Computed values

## C2 Cd1 Mg1 O6 (#148), on the lattice of MgFeC2O6
HSE06 results
calculated E_g^dir: 7.000 eV

## Cs1 H1 I2 (#140), -1.5% uniaxial strain along [100], other dimensions held
HSE06 results
calculated E_g^dir: 4.813 eV
hole effective mass (harmonic mean over directions): 1.128 mₑ
strain energy: 0.413 meV atom⁻¹
uniaxial normal stress (compression negative): -0.203 GPa

## Al2 Be8 Co1 Ir1 (#115), -0.5% uniaxial strain along [100]
PBEsol results
calculated E_g^dir: 0.633 eV

## ScCuHfSe4 (Imma)
PBEsol0 results
calculated E_g^dir: 1.202 eV

## C5H4N2O3Se2 (#2), on the lattice of C5H4N2O3S2
rVV10 results
calculated E_g^dir: 2.049 eV

## Ba2 Bi1 I1 (#166)
HSE06 results
calculated E_g^dir: 1.600 eV
isotropic shear modulus μ (Hill approximation): 11.13 GPa
aggregate Young's modulus Y (VRH): 28.05 GPa
elastic stiffness constant C11: 38.08 GPa
elastic stiffness constant C12: 12.50 GPa
elastic stiffness constant C13: 12.90 GPa

## Hg1 Mg2 Se1 Te4 Zn2 (#8), -1% biaxial strain in the (010) plane
HSE06 results
calculated E_g^dir: 1.149 eV

## C26H16 (P-1)
HSE06+D3(BJ) results
calculated E_g^dir: 0.482 eV
lab value: optical gap = 1.4 eV (lowest singlet exciton)

## Cu1 Ga1 O3 S1 Sr2 (#129), +1.8% shear strain between [001] and [110]
r²SCANh results
calculated E_g^dir: 1.902 eV
lab value: unstrained Cu1 Ga1 O3 S1 Sr2 (P4/nmm): band gap = 2.43 eV (powder, diffuse reflectance)

## C4H9NO2Se (#2), -1% uniaxial strain along [010]
HSE06+D3(BJ) results
calculated E_g^dir: 5.220 eV
hole effective mass (harmonic mean over directions): 2.558 mₑ

## Au2 Hg1 S2 Sn1 Te2 (#42)
HSE06 results
calculated E_g^dir: 0.227 eV

## Lu2SSe2 (Immm), -1% uniaxial strain along [001]
HSE06 results
calculated E_g^dir: 2.316 eV

## MgAl2Te4 (Ama2), on the lattice of MgGa2Te4
LDA results
calculated E_g^dir: 0.928 eV

## Br4 Cu1 In1 (#82)
LAK results
calculated E_g^dir: 1.653 eV

## In2SeS (Cm)
DD-r²SCANH results
calculated E_g^dir: 2.281 eV

## La1 O9 Ta3 (#62)
HSE12 results
calculated E_g^dir: 4.719 eV

## As1 Be2 Ge2 P3 (#5)
HSE06 results
calculated E_g^dir: 1.820 eV
hole effective mass (harmonic mean over directions): 0.246 mₑ

## C6H16Al2Cl4N2 (#2)
LDA results
calculated E_g^dir: 5.453 eV

## Cd3MgS2Te2 (Pmm2), +1.6% biaxial strain in the (100) plane, other dimensions held
r2SCAN results
calculated E_g^dir: 1.233 eV

## K1 S2 Sc1 (#194)
PBEsol results
calculated E_g^dir: 2.470 eV

## indium orthotantalate (#63), -0.8% biaxial strain in the (001) plane
HSE06 results
calculated E_g^dir: 5.044 eV
hole effective mass (harmonic mean over directions): 1.379 mₑ
strain energy: 1.068 meV atom⁻¹
average in-plane stress (σ_xx + σ_yy)/2 (tensile > 0): -1.414 GPa

## As2 Ba3 Be3 H3 P1 (#146), +2.4% biaxial strain in the (10-10) plane, other dimensions held
HSE06 results
calculated E_g^dir: 2.641 eV
average in-plane stress (σ_xx + σ_yy)/2 (tensile > 0): 3.065 GPa

## silver disilicate (#13)
r²SCAN0 results
calculated E_g^dir: 2.732 eV

## coronene (#14), at 3 GPa
rVV10 results
calculated E_g^dir: 2.268 eV
lab value: C24H12 (P21/c): optical gap = 2.8 eV (film, 100 nm, electron energy-loss spectroscopy)

## C5H4N2O2 (#11), at 4 GPa
optB88-vdW results
calculated E_g^dir: 2.594 eV

## Au2 I4 Na1 Tl1 (#23)
HSE06 results
calculated E_g^dir: 3.440 eV

## CdZn6Se7 (R3m)
HSE06 results
calculated E_g^dir: 1.909 eV
hole effective mass (harmonic mean over directions): 0.449 mₑ

## silver(I) selenide (#224)
HSE06 results
calculated E_g^dir: 2.419 eV
isotropic shear modulus μ (Hill approximation): 1.16 GPa
aggregate Young's modulus Y (VRH): 3.44 GPa
elastic stiffness constant C11: 36.93 GPa
elastic stiffness constant C12: 35.32 GPa
elastic stiffness constant C44: 1.48 GPa
lab value: Ag2Se (P212121): band gap = 0.15 eV

## Ge2 Ni1 Pt1 Zr2 (#160)
HSE06 results
calculated E_g^dir: 1.698 eV
hole effective mass (harmonic mean over directions): 0.502 mₑ

## Ge1 P4 S7 (#164)
HSE06 results
calculated E_g^dir: 0.526 eV
hole effective mass (harmonic mean over directions): 0.442 mₑ

## Ga1 N2 Sc1 (#156), at 1.5 GPa
GLLB-SC results
calculated E_g^dir: 3.956 eV

## As1 O8 P1 Sr2 Zn1 (#160)
HSE06 results
calculated E_g^dir: 4.148 eV
50th-percentile optical transition energy: 12.36 eV